Computed values

Formula  Space group  System  Method  Result  experimental value
Mg2ZnO3  No. 36  T = 600 K  r2SCAN  ω at 50% κph accumulation (100 nm grains) 108 cm-1; ω at 90% κph accumulation (100 nm grains) 284 cm-1  -
Mo2Si4O7(PO4)4  P-1  -  r2SCAN+U  volume per atom 13.8 Å3/atom  volume 13.73 Å³/atom (diffraction)